compound  space group  case  functional  remark  result  observed
orthorhombic CaO<sub>3</sub>V  Cmcm  -  HSE06  -  lowest optical-branch frequency at the BZ center (negative for an imaginary mode) 69.26 1/cm  -
orthorhombic BaF<sub>4</sub>Ge  Amm2  -  GGA-PBEsol  without LO-TO splitting  maximum zone-center phonon frequency (no LO-TO splitting) 385 1/cm  -
rock-salt PbSe  Fm-3m  -  GGA-PBEsol  -  atomic volume 28.4 A^3/atom  volume 28.71 Å³/atom (diffraction)
D022 Al<sub>3</sub>Nb  -  biaxially strained by -0.8% in the (110) plane  optB88-vdW  -  near-Fermi-level density of states (DOS, window half-width ≈ 0.2 eV) 0.160 states/eV per atom; average electron speed at the Fermi level 2.840 10⁵ m/s; strain energy per atom 1.995 meV/atom; mean in-plane stress (negative in compression) -2.539 GPa  -
tetragonal NiTi<sub>2</sub>Zr  P4/mmm  cell parameters taken from Ti<sub>2</sub>NbNi  r²SCAN  -  ρλ figure of merit for basal-plane transport 8.603 10⁻¹⁶ Ω m²; out-of-plane (c-axis) ρλ product 20.69 10⁻¹⁶ Ω m²  -
ZnAsI  Cmcm  -  HSE06+D3(BJ)  -  calculated direct gap E<sub>g</sub>,dir 0.563 eV; m<sub>h</sub>* (harmonic average over directions) 0.320 m₀  -
tetragonal In<sub>2</sub>N<sub>4</sub>ScY  P4mm  ε<sub>biax</sub> = +2% in the (001) plane, all other strains zero  r²SCAN  -  lowest optical-branch frequency at the BZ center (negative for an imaginary mode) -42.74 1/cm  -
tetragonal Ag<sub>2</sub>MgSe<sub>4</sub>Ti  I-4  -  GGA-PBEsol  -  ΔH<sub>f</sub> -0.66 eV atom⁻¹  -
2H-MoTe2  P63/mmc  -0.5% uniaxial strain along [0001]  r2SCAN+rVV10  -  atomic volume 25.7 A^3/atom  unstrained MoTe2 (P63/mmc): volume 24.96 Å³/atom (diffraction)
monoclinic Bi<sub>4</sub>Cl<sub>3</sub>ISe<sub>4</sub>  Cm  -  DD-r2SCANH  -  calculated VBM–CBM gap 2.03 eV  -
monoclinic Ge<sub>2</sub>HfO<sub>8</sub>Pb  P2/m  -  GGA-PBEsol  -  effective mass of electrons 0.20 m₀  -
orthorhombic BrI<sub>2</sub>K<sub>2</sub>Na  Immm  -  r²SCAN  -  largest normal-mode wavenumber at the simulation cell's Brillouin-zone center 139.4 1/cm  -